Ag-Au-Sn compound Ag2AuSn (P3m1); PET-OMat-S (machine-learned potential); volume: 20.1 Å³ per atom
BFeN2 (P-3m1); LDA; volume: 9.5 Å³ per atom
Hf2ZrVO8 (hafnium zirconium vanadium oxide) (Pmm2); MACE-MPA-0 (machine-learned potential); volume: 11.1 Å³ per atom
InGa3N4 (P3m1), +0.5% biaxial strain in the (0001) plane; PBE; volume: 12.9 Å³ per atom
SnSiO4 (C2), -3% biaxial strain in the (001) plane; MACE-MPA-0 (machine-learned potential); volume: 17.8 Å³ per atom
F2O4WZr (Pmmm); PBE; volume: 16.2 Å³ per atom
Fe-Co-Pt compound Fe4Co5Pt (Cmmm), uniaxially strained by +1% along [001]; PET-OMat-S (machine-learned potential); volume: 12.0 Å³ per atom
Mg3VN3 (Cmcm); WC; volume: 12.0 Å³ per atom
C8GeSi7 (R3m), -0.8% equibiaxial strain in (0001); PET-OMat-S (machine-learned potential); volume: 10.5 Å³ per atom
BiFe2AlO6 (bismuth iron aluminum oxide) (R3), -2.4% equibiaxial strain in (0001); PET-OMat-S (machine-learned potential); volume: 11.2 Å³ per atom
TiV4Mo (F-43m), -0.8% uniaxial strain along [001]; PBEsol; volume: 14.0 Å³ per atom
Cu2SSe (P-6m2), at 3 gigapascals; SevenNet-0 (machine-learned potential); volume: 18.1 Å³ per atom
Co2FP (R-3m), at 4 gigapascals; PBEsol; volume: 9.8 Å³ per atom
rock-salt BaSe (Fm-3m), at 0.5 gigapascals; PET-OMat-S (machine-learned potential); volume: 36.9 Å³ per atom; vs experiment: BaSe (Fm-3m) at ambient pressure: volume 35.94 Å³/atom (diffraction)
NaCuCl2 (sodium copper chloride) (P4/mmm); r²SCAN+D3(BJ); volume: 18.3 Å³ per atom
BaCaTi2O6 (barium calcium titanium oxide) (P4/mmm), +1.5% equibiaxial strain in (001); PET-MAD-S 1.6+D3(BJ) (machine-learned potential); volume: 12.2 Å³ per atom
SSeW (P-3m1), uniaxially strained by +0.75% along [11-20]; optB88-vdW; volume: 19.9 Å³ per atom
vacancy-ordered double perovskite Cs2PtCl6 (Fm-3m); PBEsol; volume: 29.4 Å³ per atom; vs experiment: volume 29.35 Å³/atom (diffraction)
NbW2MoS8 (P-6m2); PBE+D3(BJ); volume: 17.6 Å³ per atom
kyanite (Al2O5Si); PET-OMat-S+D3(BJ) (machine-learned potential); volume: 9.3 Å³ per atom; vs experiment: volume 9.17 Å³/atom (298 K, diffraction)
Mo-Re compound MoRe3 (P63/mmc); PBEsol; volume: 14.8 Å³ per atom
K2NaCl3 (potassium sodium chloride) (I4/mmm), -3% equibiaxial strain in (001); vdW-DF-cx; volume: 27.3 Å³ per atom
NbTaS4 (niobium tantalum sulfide) (P2/m), at 1 gigapascals; r²SCAN+rVV10; volume: 19.1 Å³ per atom
Ni-Ag-Zn compound NiAg2Zn (P4/mmm); revPBE; volume: 15.3 Å³ per atom